Within hybrid DFT (HSE06), ordered Cd<sub>0.2</sub>Zn<sub>0.8</sub>Se in I-4 is found to have a calculated least direct gap of 2.18 eV. Measurements on Cd0.2Zn0.8Se (alloy, zincblende, F-43m) find a band gap of 2.37 eV (film, 300 K, spectroscopic ellipsometry). Within hybrid DFT (HSE06), lanthanum copper oxytelluride (LaCuOTe) in P4/nmm is found to have a calculated least direct gap of 2.17 eV. Experiment gives LaCuOTe (P4/nmm) a band gap of 2.31 eV (298 K, bulk sample). Within r²SCANh, barium tungstate-II is found to have a calculated least direct gap of 5.08 eV, a density of 7.22 g/cm³ and an energy above competing phases of 35 meV/atom. Experimentally, BaWO4 (tetragonal, I41/a) has a density of 6.4 g/cm³. Ba<sub>3</sub>GaN<sub>3</sub> in P6<sub>3</sub>/m was studied in hybrid DFT (HSE06), where its calculated least direct gap equals 1.28 eV. Within hybrid DFT (HSE06), Mn3O2F4 in P42/mnm is found to have a calculated least direct gap of 3.06 eV. Li2CdO2 in P-3m1 was studied in hybrid DFT (HSE06), where its calculated least direct gap equals 3.91 eV and its calculated band gap with spin-orbit coupling equals 3.61 eV. Gd3NbO7 in Cmcm was studied in hybrid DFT (HSE06), where its calculated least direct gap equals 4.55 eV. Al<sub>2</sub>SiTe in I-42d was studied in hybrid DFT (HSE06), where its calculated least direct gap equals 1.58 eV and its calculated band gap with spin-orbit coupling equals 1.45 eV. Hg2ZnSe3 in Cc was studied in hybrid DFT (HSE06), where its calculated least direct gap equals 0.57 eV. Li<sub>2</sub>B<sub>3</sub>O<sub>4</sub>F<sub>3</sub> in P2<sub>1</sub>2<sub>1</sub>2<sub>1</sub> was studied in hybrid DFT (HSE06), where its calculated least direct gap equals 8.63 eV. SrAu<sub>2</sub>O<sub>4</sub> in I4<sub>1</sub>/a was studied in hybrid DFT (HSE06), where its calculated least direct gap equals 3.27 eV and its calculated band gap with spin-orbit coupling equals 3.14 eV. Within hybrid DFT (HSE06), petzite AuAg3Te2 is found to have a calculated least direct gap of 0.64 eV. Measurements on it find a band gap of 0.58 eV (cubic petzite, powder, 300 K, UV-Vis-NIR diffuse reflectance). LaRhTeO<sub>6</sub> in P-31c was studied in DFT (r2SCAN), where its calculated least direct gap equals 2.57 eV. β-MgMoO4 in C2/m was studied in hybrid DFT (HSE06), where its calculated least direct gap equals 5.43 eV, its density equals 3.79 g/cm³ and its energy above competing phases equals -27 meV/atom. Experimentally, MgMoO4 (C2/m) has a band gap of 4.97 eV (single crystal, optical absorption edge). Zn<sub>2</sub>Sn<sub>3</sub>O<sub>8</sub> in P4<sub>3</sub>32 was studied in hybrid DFT (HSE06), where its calculated least direct gap equals 3.59 eV. BaBS3 in P1 was studied in r²SCAN+rVV10, where its calculated least direct gap equals 1.92 eV. ZrOTe in P4/nmm was studied in DFT (r2SCAN), where its calculated least direct gap equals 1.20 eV. Na<sub>4</sub>IrO<sub>4</sub> in I4/m was studied in hybrid DFT (HSE06), where its calculated least direct gap equals 2.42 eV. alpha-neodymium metaborate was studied in hybrid DFT (HSE06) (remark: 4f levels left out), where its calculated least direct gap equals 7.45 eV and its calculated band gap with spin-orbit coupling equals 7.37 eV. Ga<sub>2</sub>SiTe in I-42d was studied in hybrid DFT (HSE06), where its calculated least direct gap equals 1.57 eV and its calculated band gap with spin-orbit coupling equals 1.29 eV. Within hybrid DFT (HSE06), CuHg<sub>2</sub>GaS<sub>4</sub> in I-42m is found to have a calculated least direct gap of 1.06 eV. Within r²SCAN+rVV10, RbHg<sub>2</sub>Br<sub>5</sub> in P2<sub>1</sub>/m is found to have a calculated least direct gap of 2.36 eV. Cd3BeTe4 in P-43m was studied in hybrid DFT (HSE06), where its calculated least direct gap equals 2.03 eV, its calculated band gap with spin-orbit coupling equals 1.73 eV, its density equals 5.61 g/cm³ and its energy above competing phases equals 37 meV/atom. Within hybrid DFT (HSE06), ordered Sn<sub>0.25</sub>Ge<sub>0.75</sub>Te in R3m is found to have a calculated least direct gap of 0.22 eV.